compound, symmetry, system, observed, theory, theoretical energy band gap [eV]
orthorhombic PbO, -, "ultrathin sheet, 2 layers", bulk PbO (Pbcm): band gap = 2.7 eV (at an unstated temperature), HSE06@PBE, 3.39
HfSi2N4, P2_1/m, -, -, PBEsol, 2.21